Calculated properties

crystal, space group, method, cell volume per atom [Å³/atom], experiment
DyLaGe, "I4/mmm, #139", DFT (r2SCAN), 28, -
KBa3Pb3Cl13, R3, DFT (r2SCAN), 33, -
Rb2V(PO4)2, P-1, r2SCAN+U, 16, Rb2V(PO4)2 (P212121): volume 16.04 Å³/atom (diffraction)
GaZn2CuTe4, "I-42m, #121", DFT (r2SCAN), 28, -
Mg3Ag2Li3Na4Te8, "P1, #1", DFT (r2SCAN), 28, -
Hg3PtAu2Ir2Te6, Cmcm, DFT (r2SCAN), 25, -
Sr7Bi2Sn23O32, P1, DFT (r2SCAN), 19, -
TiV2C2, R-3m, DFT (r2SCAN), 11, -
wurtzite beryllium monoxide, -, DFT (r2SCAN), 7, volume 6.90 Å³/atom (diffraction)
AgGaSi3H2Cl3, C2/m, DFT (r2SCAN), 21, -
La2NiO4, P42/ncm, r2SCAN+U, 14, volume 13.51 Å³/atom (diffraction)
Pb5O8, "C2/m, #12", r2SCANh, 17, -
Ni3GeV4O16, "P-1, #2", r2SCAN+U, 11, -
Sc2TeS2, "Immm, #71", r2SCAN+rVV10, 25, -
Ti7C6Te, P63/mmc, DFT-PBEsol, 11, -
Pt4Ge8P, "P4mm, #99", DFT (r2SCAN), 19, -
titanium(IV) carbonate, "P-3, #147", DFT (r2SCAN), 11, -
tetragonal double perovskite GaSr2SbO6, -, DFT (r2SCAN), 12, -
Ir8MgBa7F48, "P1, #1", DFT (r2SCAN), 14, -
La2YO3TeI, P4/nmm, DFT (r2SCAN), 23, -
ZnCo3B2, "P6/mmm, #191", DFT (r2SCAN), 10, -
HfHg, P4/nmm, DFT (r2SCAN), 21, -
AuNb2C, "R-3m, #166", DFT (r2SCAN), 15, -
Ta4Cu2NaO12, "Immm, #71", DFT (r2SCAN), 11, -